## orthorhombic Ag₂Co₅Ir [Amm2], uniaxial strain ∥ [001]: +0.5%
r2SCAN results
net spin moment: 1.4 μB per atom

## orthorhombic Ni₂PtCo₂Mn₃ [Fmm2], ε_biax = -1.2% in the (001) plane
PBEsol results
remark: doubtful
net spin moment: 0.0 μB per atom

## monoclinic MoV₂SeTe₅ [Cm]
vdW-DF-cx results
net spin moment: 0.2 μB per atom

## orthorhombic AlMnGe [Pmmn], ↑↑↓↓ spin order
r2SCAN results
net spin moment: 0.0 μB per atom
experimental value: AlMnGe (Cu2Sb type, P4/nmm): saturation moment per atom 0.567 μB (spontaneous moment)

## KSmSe2 [R-3m], +2% uniaxial strain along [11-20], other dimensions held
PBEsol results
net spin moment: 1.2 μB per atom

## tetragonal Ga₅RuU [P4/mmm], sheared by +3.6% between the [110] and [001] axes
v2-sregTM results
remark: not the ground state; doubtful: the run may have ended in a false, metastable or unconverged electronic or spin state
net spin moment: 0.3 μB per atom

## tetragonal CdGdAsO [P4/nmm], using the GdZnAsO cell parameters
PBEsol results
net spin moment: 1.8 μB per atom

## UCoAl [P-62m]
PBEsol+SOC results
net spin moment: 0.3 μB per atom

## Fe3Co3Mn2 [Fmmm]
PBEsol results
remark: doubtful
net spin moment: 0.1 μB per atom

## tetragonal Pd₅MnLi₄ [P4/mmm]
MS-B86bl results
remark: not the ground state
net spin moment: 0.5 μB per atom

## hexagonal GaNiO₃ [P6₃/mmc]
WC results
net spin moment: 0.2 μB per atom

## rhombohedral Cu₃Co₅ [R3̄m], ε_biax = +2.25% in the (0001) plane
PBEsol results
net spin moment: 1.1 μB per atom

## Mn2CoSn [F-43m], at 15 GPa
LDA results
net spin moment: 0.8 μB per atom
experimental value: Mn2CoSn (F-43m) at ambient pressure: saturation moment per atom 0.745 μB (polycrystal, 5 K, SQUID)

## double perovskite IrZnLa₂O₆, under an applied pressure of 5 GPa
r2SCAN results
net spin moment: 0.1 μB per atom

## FeCoPtAu5 [Pmm2]
HSE06 results
net spin moment: 0.7 μB per atom

## Mn2IrCo2PdGa2 [P-4m2], +1.2% biaxial strain in the (001) plane
PBEsol results
net spin moment: 1.1 μB per atom